DFT results

cubic WO3
functional: CHGNet 0.3.0 (machine-learned potential)
remark: doubtful
structural energy difference relative to the P4/ncc form: 2.72 meV atom⁻¹

AlPO4 (space group I-4, no. 82), (001) biaxial strain, ε = -2%
functional: DFT (PBEsol)
cell volume per atom: 15.2 Å³/atom
expt.: unstrained AlPO4 (I-4): volume 12.94 Å³/atom (diffraction)